thorium monotelluride (ThTe) in P-6m2 by r2SCAN, intrinsic part, bands filled at 300 K → intrinsic spin Hall conductivity calculated with r²SCAN -54 ħ/e S/cm, r2SCAN spin Hall conductivity with spin polarization parallel to the spin current 2 ħ/e S/cm
MgRhCd in I4mm by PBEsol → bulk resistivity at room temperature 8.6 μΩ cm
KNa2BN2 in I4/mmm by the Bethe-Salpeter equation (on r2SCAN's bands) → Bethe-Salpeter binding energy Eb of the first singlet exciton 0.838 eV, energy separation from S1 to the first bright excitonic state 635 meV, offset above S1 of the lowest singlet exciton that is not optically dark 635 meV, ΔEST 178.0 meV
cubic scandium fluoride by r²SCAN → calculated band-gap energy 6.97 eV
sodium antimony disulfide (NaSbS2) in Pm by r²SCAN → volume per atom 24.3 Å³ per atom; vs experiment: NaSbS2 (P-1): volume = 23.95 Å³/atom (diffraction)
Pd2AgH2 in I4/mmm by linear response in r2SCAN → λep 0.24
Cs2SnH2Cl4 in C2/m, element: Sn by PET-MAD, harmonic (on a structure that the potential relaxed and DFT didn't) → lowest Γ-point optical phonon frequency from a machine-learned potential (negative if imaginary) 44 cm⁻¹, highest Γ-point phonon frequency without LO-TO splitting (machine-learning potential) 2027 cm⁻¹, lowest vibrational wavenumber among modes that double the unit cell (machine-learned force field, negative when imaginary) 19 cm⁻¹, most negative phonon frequency (MLIP, 0 if no imaginary modes) 0 cm⁻¹, maximum phonon frequency (machine-learning potential) 2030 cm⁻¹, ⟨ωph⟩ (ML potential) 317 cm⁻¹
NaAlS2 in R-3m by a calculation of effective masses (r2SCAN on HSE06's structure, without spin-orbit coupling) → smallest principal effective mass of holes 0.82 m_0, hole effective mass in the heaviest direction 14.3 m_0, splitting between the top two valence bands at the VBM 0.51 eV, r2SCAN minimum direct CB1–CB2 splitting near the CBM 1.84 eV, minimum energy spacing between the highest and second-highest valence bands near the band edge 0.00 eV